[PBE] Cu2PdPt (space group C2/m, monoclinic): atomic volume = 14.0 Å3/atom
[PET-MAD-S 1.6 (machine-learned potential)] Al2AsBi (space group R3m, rhombohedral): atomic volume = 27.4 Å3/atom
[Stillinger-Weber (force field)] Cd6SeTe5 (space group P31m, trigonal): atomic volume = 32.9 Å3/atom
[SevenNet-l3i5 (machine-learned potential)] Al2CuRu (space group P4/mmm, tetragonal): atomic volume = 13.7 Å3/atom
[LDA] CrGa2Mn (space group Fm-3m, cubic): atomic volume = 12.4 Å3/atom
[MACE-MPA-0 (machine-learned potential)] KNaO3Te (space group P3, trigonal): atomic volume = 18.4 Å3/atom
[MACE-MPA-0 (machine-learned potential)] Ca2Hg3Sr (space group P-3m1, trigonal): atomic volume = 29.4 Å3/atom
[LDA] ordered Sn0.25Ge0.75S0.25Se0.75 (space group Pm, monoclinic): atomic volume = 22.0 Å3/atom
[PBEsol] ordered Sn0.125Ge0.25Si0.625 (space group Amm2, orthorhombic): atomic volume = 22.3 Å3/atom
[SevenNet-l3i5 (machine-learned potential)] Al2O6ScY (space group R3, rhombohedral): atomic volume = 10.9 Å3/atom
[Stillinger-Weber (force field)] HgZnSeTe (space group R3m): atomic volume = 28.2 Å3/atom
[LDA] Heusler Co2MnSi (space group Fm-3m, cubic): atomic volume = 10.4 Å3/atom; vs lab value: volume 11.09 Å³/atom (diffraction)
[PET-MAD-S 1.6 (machine-learned potential)] Pb2W (space group P6222, hexagonal): atomic volume = 22.2 Å3/atom
[revPBE+D3] ZnSiO3 (space group R32): atomic volume = 9.1 Å3/atom; vs lab value: ZnSiO3 (C2/c): volume 11.05 Å³/atom (diffraction)
[r2SCAN+D3(BJ)] ordered WAsI0.25Br0.75 (space group Pm, monoclinic): atomic volume = 22.0 Å3/atom
[PBEsol] Ti2Ni2SiGe (space group P-4m2): atomic volume = 14.3 Å3/atom
[PET-OMat-S (machine-learned potential)] Zr2NiPtGe2 (space group P-4m2): atomic volume = 18.5 Å3/atom
[r²SCAN] ZrTi2N2O (space group I4mm): atomic volume = 10.6 Å3/atom
[MACE-MPA-0 (machine-learned potential)] FeSb2 (space group Pnnm, orthorhombic): atomic volume = 20.2 Å3/atom; vs lab value: volume 20.32 Å³/atom (diffraction)
[PBEsol] Al2HgSe4 (space group C2, monoclinic): atomic volume = 25.4 Å3/atom; vs lab value: Al2HgSe4 (I-4): volume 24.99 Å³/atom (diffraction)
[PBE] ordered Ga1.5Al0.5O3 (space group R3, rhombohedral): atomic volume = 9.8 Å3/atom
[BLYP] PbSc3 (space group I4/mmm, tetragonal): atomic volume = 24.8 Å3/atom
[PBEsol] h-MgO: atomic volume = 11.1 Å3/atom; vs lab value: MgO (Fm-3m): volume 9.34 Å³/atom (diffraction)
[PBE] monoclinic HfO2: atomic volume = 11.7 Å3/atom; vs lab value: volume 11.53 Å³/atom (diffraction)